First-principles data

When potassium lutetium sulfide (KLuS2) in P6_3/mmc is calculated with HSE03, the calculated band-gap energy is 3.17 eV. When KLuS2 (R-3m) is measured, the optical gap is 4.03 eV (at room temperature, by photoluminescence excitation, on Eu-doped single-crystalline platelets). We ran PBEsol+D3 on Cu3AsTe4 in Pmn21 (+0.75% biaxial strain in the (001) plane) and found that its electronic density of states near the Fermi level (within about 0.4 eV) is 0.497 states/eV per atom. We ran B3PW91 on ordered Hg0.25Mg0.75S0.75Te0.25 in R3m and found that its calculated band-gap energy is 1.36 eV. When CaMg2BN3 in I4/mmm is calculated with r2SCAN meta-GGA, the arithmetic mean of the Voigt and Reuss shear moduli is 44.29 GPa, the Young's modulus (Voigt–Reuss–Hill average) is 116.7 GPa, the c11 is 159.6 GPa, the c12 is 99.61 GPa and the c13 is 67.64 GPa. When Pd4AuCuSn2 in Pmmm is calculated with HSE06 hybrid DFT, the electronic density of states near the Fermi level (within about 0.2 eV) is 0.431 states/eV per atom. When ordered Mg0.25Zn0.75O in Pm (under uniaxial strain of +1.5% in the [001] direction) is calculated with GW (G₀W₀@PBE), the calculated min. direct gap is 2.557 eV. Experimentally, Mg0.25Zn0.75O (alloy, wurtzite, P63mc) has a band gap of 3.8 eV (film, 300 K, optical absorption). We ran r²SCAN-L on B7NP6 in I-4m2 (+3% biaxial strain in the (001) plane, other dimensions held) and found that its harmonic mean of the directional hole effective masses is 0.322 m₀. When PaAsSe in P4/nmm is calculated with r2SCAN meta-GGA (remark: doubtful), the average volume per atom is 23.0 Å³ per atom.